First-principles data

Calculations on the Co-Ga compound CoGa2 in P4/mmm, No. 123 with r2SCAN (remark: doubtful: it includes the strain energy of another functional's geometry) yield a heat of formation of -0.16 eV per atom.
Calculations on SiGe5N8 in R-3m with PBE+D3(BJ) (remark: doubtful: it includes the strain energy of another functional's geometry) yield a heat of formation of -0.32 eV per atom.
Calculations on calcium magnesium fluoride (CaMgF4) in Pmmn, No. 59 with r2SCAN (remark: doubtful: it includes the strain energy of another functional's geometry) yield a heat of formation of -3.94 eV per atom.
With PBEsol, we obtain for Zr2NbSiN2 in Cm, No. 8 a heat of formation of -0.90 eV per atom.
With AM05, we obtain for K4HgP2 in R-3m a heat of formation of -0.43 eV per atom.
With r²SCAN+rVV10, we obtain for tantalum molybdenum oxide (Ta3MoO6) in R3, No. 146 (remark: doubtful: it includes the strain energy of another functional's geometry) a heat of formation of -2.24 eV per atom.
Calculations on tantalum niobium tungsten carbide (Ta2NbW3C5) in P1, No. 1 with PBEsol yield a heat of formation of -0.32 eV per atom.
With PBEsol, we obtain for the Co-Au-In-Al compound CoAuIn2Al2 in R-3m, No. 166 (remark: doubtful: it includes the strain energy of another functional's geometry) a heat of formation of -0.20 eV per atom.
When Ni3Sn4 (C2/m) is measured, the formation enthalpy is -177.3 kJ/mol. Calculations on the Ni-Sn compound Ni3Sn4 in C2/m, No. 12 with PBE yield a heat of formation of -0.23 eV per atom.
Calculations on Ga8Se5S3 in Cm, No. 8 with PBE+D3(BJ) yield a heat of formation of -0.62 eV per atom.
Experiment gives Al2O3 (phase not stated) a formation enthalpy of -1676 kJ/mol, or -3.474 eV/atom (298.15 K). Calculations on theta-aluminium oxide with MACE-MPA-0 (machine-learned potential) yield a heat of formation of -3.16 eV per atom.
Calculations on Ca3Ag3AsP2 in P-6, No. 174 with r2SCAN (remark: doubtful: it includes the strain energy of another functional's geometry) yield a heat of formation of -0.87 eV per atom.
As measured, In2O3 (Ia-3) has a formation enthalpy of -930.9 kJ/mol (298 K). Calculations on Rh2O3(II)-type indium sesquioxide with PBE+D3(BJ) (remark: doubtful: it includes the strain energy of another functional's geometry) yield a heat of formation of -1.60 eV per atom.
Calculations on Sn3SiO8 in P2/m, No. 10 with PBE yield a heat of formation of -1.76 eV per atom.
Calculations on the Ta-W-Mo compound TaWMo in Fmm2, No. 42 with PBEsol (remark: doubtful: it includes the strain energy of another functional's geometry) yield a heat of formation of -0.07 eV per atom.
With PBEsol, we obtain for scandium zirconium gallium germanide (ScZrGa2Ge2) in Amm2, No. 38 a heat of formation of -0.63 eV per atom.